Simulation summary

In the lab, RbOH (P21/m) shows a density of 3.2 g/cm³ (298 K). We ran r2SCAN on RbOH (Cmc21) and found that its crystal density is 3.58 g/cm3 and its energy relative to the most stable decomposition products is -195 meV atom⁻¹. Experimentally, KMgF3 (Pm-3m) has a refractive index of 1.404 (at 632.8 nm). When perovskite KMgF₃ (Pm3̄m, #221) is calculated with r2SCAN, of the electrons alone, at long wavelengths, the optical refractive index is 1.420 and the birefringence Δn is 0.000. We ran rev-vdW-DF2 on IBr5Cl4 (I4) and found that its magnetic moment per atom is 0.0 Bohr magnetons per atom. Experimentally, SrNiSn3 (I4mm) has a volume of 24.44 Å³/atom (diffraction). When tetragonal Sr-Ni-Sn compound SrNiSn₃ (I4mm, #107) is calculated with r2SCAN, the average volume per atom is 25 Å3/atom. When orthorhombic sodium silver selenide (Na₄Ag₂Se₃) (Imm2, #44) is calculated with HSE06, the average volume per atom is 27 Å3/atom. We ran PBEsol, Reuss's bound at 300 K on cubic Nb-Mo compound NbMo₃ (Fm3̄m, #225) and found that its B_R (300 K, PBEsol) is 251 GPa. We ran a thermal average over PBEsol's bands (fitted to HSE06's, with spin-orbit coupling) on cubic Na₃HTe (Pm3̄m, #221) (carriers: holes) and found that its hole transport effective mass m*_σ from HSE06 bands is 1.212 m₀. When trigonal gallium zirconium sulfide (GaZrS₃) (P3m1, #156) (temperature: 300) is calculated with r2SCAN+rVV10, the lattice thermal conductivity along the most conductive direction at 300 K (dispersion-corrected r2SCAN) is 20.5 W m⁻¹ K⁻¹, the r2SCAN-BTE orientationally averaged lattice thermal conductivity at 300 K in the isotopically pure limit is 14.59 W m⁻¹ K⁻¹, the relative weight of four-phonon processes in the scattering of heat-conducting phonons at 300 K (r2SCAN Boltzmann transport) is 8 % and the phonon MFP at 50% of cumulative κ_L at 300 K from the Boltzmann transport equation with r2SCAN is 71.8 nm.